Calculated properties

According to r²SCAN, orthorhombic Tl₃GaAlSb₅ (Imm2) (+0.8% biaxial strain parallel to (010)) has a volume of 34.2 Å³/atom.

As measured, Ti3Pt (Pm-3n) has a volume of 15.91 Å³/atom (diffraction). At the r²SCAN level, A15 Ti₃Pt shows a volume of 15.9 Å³/atom.

At the r²SCAN level, orthorhombic NbPd₂ (Immm) (+2.4% biaxial strain parallel to (001)) shows a volume of 16.1 Å³/atom.

At the HSEsol level, Y6Cu4AgAu (I4/mmm) shows a volume of 21.3 Å³/atom.